According to r2SCAN+rVV10, NaAsTe2 (R-3m) has a formation energy from the elements of -0.41 eV/atom.
At the r2SCAN+rVV10 level, Zn2GeSe4 (P-42m) shows a formation energy from the elements of -0.58 eV/atom.
At the r2SCAN level, γ-magnesium orthogermanate shows a formation energy from the elements of -2.57 eV/atom.
At the r2SCAN level, VReSi4 (vanadium rhenium silicide) (Cmmm) shows a formation energy from the elements of -0.44 eV/atom.
At the r2SCAN level, RbAu4HgP2 (rubidium gold mercury phosphide) (I4/mmm) shows a formation energy from the elements of -0.08 eV/atom.
At the r2SCAN level, yttrium chloride (YCl3) (P6_3/m) shows a formation energy from the elements of -2.61 eV/atom. In the lab, YCl3 (C2/m) shows a formation enthalpy of -1000 kJ/mol, or -2.591 eV/atom (298 K, evaluated from experimental literature data).
At the r2SCAN+rVV10 level, silicon dicarbodiimide (Si(CN2)2) (Pn-3m) shows a formation energy from the elements of -0.21 eV/atom.
According to r2SCAN, lanthanum fluoride selenide (LaSeF) (P6_3/mmc) has a formation energy from the elements of -3.35 eV/atom.
According to vdW-DF3-opt2, iridium oxide (IrO2) (P-3m1) has a formation energy from the elements of -0.68 eV/atom. As measured, IrO2 (P42/mnm) has a formation enthalpy of -241.5 kJ/mol (298 K).
According to r2SCAN, the Pa-Ga compound PaGa3 (Pm-3m) has a formation energy from the elements of -0.38 eV/atom.
According to r2SCAN, disodium hydrogen phosphate (Na2HPO4) (Pmn2_1) has a formation energy from the elements of -2.15 eV/atom. In experiments on Na2HPO4 (P21/m), the formation enthalpy is -1748.1 kJ/mol (298 K).
According to PBEsol, NaCaCu2Sb4 (sodium calcium copper antimonide) (P4mm) has a formation energy from the elements of -0.28 eV/atom.
At the r2SCAN+rVV10 level, CsAg2PS4 (C2) shows a formation energy from the elements of -0.58 eV/atom.
According to r2SCAN, AcRhIn5 (P4/mmm) has a formation energy from the elements of -0.51 eV/atom.
According to r2SCAN, Sr2OF2 (P-3m1) has a formation energy from the elements of -3.68 eV/atom.
According to r2SCAN+rVV10, Ag2InS2I (I-4m2) has a formation energy from the elements of -0.43 eV/atom.